Calculated properties

marcasite-type FeP2 / DFT-PBEsol / distance from iron to the furthest atom in its first coordination sphere 2.230 angstrom
ordered Y2S1.5Te1.5 [R3m] / DFT (LDA) (remark: doubtful: it includes the strain energy of another functional's geometry) / E_f -1.80 eV/atom
CoPdFeMn [P4mm] / PET-OMat-S (machine-learned potential) / E_f -0.06 eV/atom
Be3MgO4 [I-42m] / DFT-PBE / c33 232.6 GPa / c44 140.8 GPa / VRH Poisson's ratio 0.265 / aggregate compressional wave velocity V_P 10.27 km s⁻¹ / transverse sound velocity v_t of the polycrystalline aggregate 5.806 km s⁻¹ / Debye temperature from elastic constants 956.1 K
CoPt2Si6 [Immm], on the lattice of CoNi2Si6 / DFT (LDA) / average DOS within approximately ±0.2 eV of the Fermi level 0.145 states/eV per atom
stannite SnZnCu2Se4, -0.8% (001) biaxial strain / PET-MAD-S 1.6 (machine-learned potential) / E_strain 0.642 meV per atom / mean in-plane stress (negative in compression) -0.558 GPa
BeLiAs [P4/nmm], uniaxial strain ∥ [100]: -2% / DFT-PBEsol / calculated electronic band gap 0.81 eV
ordered MoSe1.5S0.5, ultrathin sheet / DFT-r2SCAN (remark: doubtful) / ionisation energy 5.85 eV
Sr2HfGeO6 [Fm-3m] / HSE06@PBE / calculated minimum direct band gap 6.427 eV
MoSiC2 [P6_3mc] / PET-OMat-S (machine-learned potential) (remark: without LO-TO splitting) / highest phonon wavenumber at q = 0 (without LO–TO splitting) 782 cm^-1
ScLiO2 [I4_1/amd] / DFT-PBEsol / ε_s 24.0
γ-GeTe [Pnma] / rev-vdW-DF2 (remark: doubtful) / average nearest-neighbor distance ⟨d_NN⟩ 2.908 angstrom / average distance from the Te site to its 3 nearest neighbors 2.920 angstrom
PbTeO3 [P21/m] / DFT-PBEsol / ρ 7.467 g/cm3 / lattice parameter a 4.298 angstrom / b 5.655 angstrom / cell parameter along the c axis 7.019 angstrom / lattice angle β of the conventional cell 93.75 ° / average distance from the Pb site to its 7 nearest neighbors 2.656 angstrom; vs lab value: PbTeO3 (plumbotellurite): density = 7.16 g/cm³ (X-ray)
TiAl2SrO6 [P4/mmm], in the SrAl2ZrO6 lattice / DFT-PBE / conduction-band effective mass 0.96 mₑ
ZnNa2Ge [Cmcm] / PET-MAD-S 1.6 (machine-learned potential) / average volume per atom 22.9 Å³ per atom; vs lab value: volume = 23.45 Å³/atom (167 K, diffraction)
4H-ZnS [P6_3mc], initial structure: P63mc, variant 1 / DFT-r2SCAN (remark: doubtful: it includes the strain energy of another functional's geometry) / E − E_WZ -1.11 meV per atom